Within DFT-r2SCAN, a (110) slab of antiperovskite Lu₃InN (Pm3̄m, cubic) is found to have an E_surf of 1.6 J/m2.

The (100) surface of rock-salt HfN (Fm-3m) (slab: large) was studied in DFT-r2SCAN, where its energy of hydrogen adsorption with the regularized-restored SCAN (r²SCAN) functional equals -0.70 eV.

Within DFT-r2SCAN, the (211) surface of CaPtSi (P213) is found to have an E_surf of 1.3 J/m2.

Within DFT-r2SCAN, AgCuCdSiTe₄ (I4̄, tetragonal) is found to have an enthalpy of formation of -0.2 eV/atom.

The (113) surface of CeZnGeO (P4/nmm) was studied in DFT-r2SCAN, where its E_surf equals 1.0 J/m2.

The (011) surface of CuRhSnS4 (Imma) was studied in DFT-r2SCAN, where its E_surf equals 0.6 J/m2.

Within r2SCAN+rVV10, Hg₄CdSe₄S (I4̄m2, tetragonal) is found to have an enthalpy of formation of -0.3 eV/atom.

Within HSE06, as a correction to r2SCAN+rVV10, a (110) slab of SbO(PO₄) (C2/c, monoclinic) is found to have an ionisation potential at the HSE06 level of 12.19 eV and an E_vac − E_CBM (HSE06, most stable face) of 7.29 eV.

Ba₉Y₂Si₆O₂₄ (R3̄, rhombohedral) was studied in r2SCAN, harmonic, where its lowest zone-center optical phonon frequency from r2SCAN (imaginary modes shown as negative) equals 28 1/cm, its ω_max(Γ) (r2SCAN, no LO-TO splitting) equals 1000 1/cm, its DFT (r2SCAN) frequency of the lowest-lying period-doubling lattice mode (imaginary taken as negative) equals -22 1/cm, its largest-magnitude imaginary frequency in the r2SCAN phonon spectrum (shown as negative, 0 if none) equals -22 1/cm and its r²SCAN maximum phonon frequency ω_max equals 1061 1/cm.

Within DFT-HSE06, In12PaSb3O28 (C2/m) is found to have a magnetization M of 0.0 μB/atom.

The Mn_{Al} defect in monoclinic Y₄Al₂O₉ was studied in the study of a defect (r2SCAN, along one configuration coordinate), where its defect luminescence FWHM at 300 K equals 0.82 eV and its total Huang-Rhys (HR) factor of the defect centre equals 16.6.

A (112̄0) slab of SrAlSiH (P3m1, trigonal) was studied in r2SCAN+rVV10, where its ionization potential (IP) equals 4.2 eV.

Within DFT-r2SCAN, nickelphosphide (trinickel phosphide) is found to have a rigidity modulus of 63 GPa and a Young's modulus of 173 GPa.

Ca₂CdP₂ (Cmc2₁, orthorhombic) was studied in DFT-HSE06, where its computed energy gap equals 2.0 eV. In experiments on Ca2CdP2 (Cmc21), the optical gap is 1.98 eV (at an unstated temperature, by optical measurements).

Within DFT-r2SCAN, a (102) slab of Zr₄ZnSi (P4/mcc, tetragonal) is found to have an E_vac − E_F of 3.4 eV.

Within r2SCAN+rVV10, a (011) slab of CuZn₃InS₅ (P1, triclinic) is found to have an E_surf of 0.6 J/m2.

Within DFT-r2SCAN, V₃W (Cmmm, orthorhombic) is found to have a V/N of 14 Å³/atom.

Within r2SCAN+rVV10, Na₃Mg₂In₃ (R3̄m, rhombohedral) is found to have a rigidity modulus of 14 GPa and a Young's modulus of 36 GPa.

Mg₂TeO₅ (Cmcm, orthorhombic) was studied in DFT-r2SCAN, where its magnetization M equals 0.0 μB/atom.

A (110) slab of beta-hafnium fluoride was studied in DFT-r2SCAN, where its energy of adsorption of NH₃ using the density functional chosen for this attempt equals -1.58 eV.

Rh₃Tl₂S₂ (R3̄m, rhombohedral) was studied in r2SCAN+rVV10, where its rigidity modulus equals 48 GPa and its Young's modulus equals 125 GPa.

Within DFT-HSE06, S8O (Pca21) is found to have a computed minimum direct energy gap of 3.33 eV.

The (123) surface of Gd3Zn11 (Immm) was studied in DFT-r2SCAN, where its E_surf equals 1.2 J/m2.

Within DFT-r2SCAN, Mn₃Co₄Si (I4/mmm, tetragonal) is found to have a magnetization M of 1.6 μB/atom.